{"formula": "KLiNb2O6", "sg": "R32", "xc": "MS2", "formation energy [eV per atom]": -2.63}
{"formula": "Ho2MnSi3", "sg": "P6/mmm", "xc": "GGA-PBE", "formation energy [eV per atom]": -0.61}
{"formula": "CuCo5Se8", "sg": "F-43m", "xc": "GGA-PBEsol", "formation energy [eV per atom]": -0.34}
{"formula": "CaRhO3", "sg": "Cmcm", "xc": "DFT-LDA", "remark": "doubtful: it includes the strain energy of another functional's geometry", "formation energy [eV per atom]": -2.19}
{"formula": "LiSr3TaO6", "sg": "R-3c", "xc": "r²SCAN+D3(BJ)", "formation energy [eV per atom]": -3.13}
{"formula": "VNbC2", "sg": "Fd-3m", "xc": "r²SCAN", "remark": "doubtful: it includes the strain energy of another functional's geometry", "formation energy [eV per atom]": -0.59}
{"formula": "Cs3CoBr5", "sg": "I4/mcm", "xc": "GGA-PBEsol", "formation energy [eV per atom]": -1.45}
{"formula": "Cs4GaNbBr12", "sg": "R-3m", "xc": "optB88-vdW", "formation energy [eV per atom]": -1.67}
{"formula": "BePb4SSe4", "sg": "I4mm", "xc": "rev-vdW-DF2", "formation energy [eV per atom]": -0.45}
{"formula": "ordered Ge0.5Si2.5N4", "sg": "Pm", "xc": "SCAN", "remark": "doubtful: it includes the strain energy of another functional's geometry", "formation energy [eV per atom]": -1.14}
{"formula": "PtCu3", "sg": "P-6m2", "xc": "GGA-PBEsol", "formation energy [eV per atom]": -0.04, "lab value": "PtCu3 (Pm-3m): formation enthalpy -43.19 kJ/mol (powder, direct synthesis calorimetry)"}
{"formula": "SnC", "sg": "P63mc", "xc": "MS2", "remark": "doubtful: it includes the strain energy of another functional's geometry", "formation energy [eV per atom]": 0.74}
{"formula": "ZrPtAs2Cl2", "sg": "P2/m", "xc": "MACE-MPA-0 (machine-learned potential)", "formation energy [eV per atom]": -0.51}
{"formula": "CdFeTe2", "sg": "P-4m2", "xc": "MACE-MPA-0 (machine-learned potential)", "formation energy [eV per atom]": -0.08}
{"formula": "Pd9In2Sn", "sg": "P-3m1", "xc": "PET-OMat-S (machine-learned potential)", "formation energy [eV per atom]": -0.47}
{"formula": "HfWN2", "sg": "Cm", "xc": "AM05", "formation energy [eV per atom]": -0.92}